First-principles data

We ran DFT (r2SCAN) on Zn2HfO4 (P4122, #91) and found that its formation energy from the elements is -2.49 eV/atom.
We ran DFT (r2SCAN) on Mn6Si2B (P-62m, #189) and found that its formation energy from the elements is -0.31 eV/atom.
We ran DFT (r2SCAN) on Mn2WAl (Fm-3m, #225) and found that its total magnetic moment per atom is 1.29 μB per atom.
We ran DFT (r2SCAN) on Sr3Cu2O4 (Cmcm, #63) and found that its formation energy from the elements is -2.15 eV/atom.
When TiRuGe (Pnma, #62) is calculated with DFT (r2SCAN), the total magnetic moment per atom is 0.00 μB per atom.
When S6O18 (P-1) is calculated with r2SCAN+D4, the volume per atom is 13.4 Å3/atom. Experiment gives S6O18 (Pna21) a volume of 14.34 Å³/atom (diffraction).
We ran DFT (r2SCAN) on HfTa2Sn3 (Fmmm) and found that its volume per atom is 21.0 Å3/atom.
When Ni2V2O7 (C2/c) is calculated with r2SCAN+U, the ρ_calc is 3.78 g/cm³ and the formation energy with respect to competing phases is 38 meV per atom.
We ran r2SCAN+rVV10 on the (103) surface of Na4CdO3 (I-4m2) (remark: may be polar) and found that its surface formation energy is 0.59 J/m^2.
We ran DFT (r2SCAN) on Sc4MgSi2 (C2/m) and found that its formation energy from the elements is -0.48 eV/atom.
When Co2GeTe5 (P2/m, #10) is calculated with r2SCAN+rVV10 (remark: the magnetic order is undecided), the highest magnetic moment on any atom is 1.06 μ_B, the magnetization is 0.04 T, the absolute spin polarisation at the Fermi level is 31 % and the min(E_non-FM) − E_FM is 0.0 meV per magnetic atom.
We ran DFT (PBEsol) on a (10-2) slab of Li4Co4RuSi (P2/m, #10) (remark: perhaps lowered by a distortion) and found that its surface formation energy is 1.22 J/m^2.
We ran hybrid DFT (HSE06) on Al2WO6 (P42/mnm, #136) and found that its computed minimum direct energy gap is 3.05 eV and its computed energy gap including spin-orbit interaction is 3.04 eV.
We ran DFT (r2SCAN) on K2Ba2Fe3Ru5As4P4 (Cmm2, #35) (without spin polarization) and found that its volume per atom is 20.1 Å3/atom.
We ran r2SCAN+rVV10 on Co2Sc2Se5 (Cm) and found that its ρ_calc is 4.95 g/cm³, its formation energy with respect to competing phases is 29 meV per atom and its atomization energy per atom is 4.75 eV/atom.
When Li6MnN4 (P-43m, #215) is calculated with DFT (r2SCAN), the volume per atom is 10.1 Å3/atom.
When a (0001) slab of Cr2Se3 (P-31c, #163) is calculated with DFT (r2SCAN), the surface formation energy is 0.62 J/m^2.
We ran hybrid DFT (HSE06) on ordered MnGa0.5Al0.5As2O8 (P-1, #2) and found that its computed minimum direct energy gap is 3.71 eV, its ρ_calc is 4.56 g/cm³ and its formation energy with respect to competing phases is 25 meV per atom.
We ran DFT (r2SCAN) on BaZnTi2N4 (R3) and found that its formation energy from the elements is -1.23 eV/atom.
When BaZnSbTe4 (I4/mcm, #140) is calculated with DFT (r2SCAN), the volume per atom is 38.3 Å3/atom.
When Ni2ZrSn (Fm-3m, #225) (compare: mixture) is calculated with RPBE against the same mixture relaxed again, the RPBE reaction energy for formation from the competing phases is 50 meV per atom.
We ran DFT (r2SCAN) on Cu2Ga5O2N (C2/m, #12) and found that its total magnetic moment per atom is 0.00 μB per atom.
When CoCu2GeAs3 (Imm2, #44) is calculated with r2SCAN+rVV10, the total magnetic moment per atom is 0.00 μB per atom.
We ran DFT (r2SCAN) on cubic Laves phase HoRh2 (remark: 4f moments left out) and found that its total magnetic moment per atom is 0.00 μB per atom. In the lab, it shows a saturation moment per atom of 2.58 μB (cubic Laves).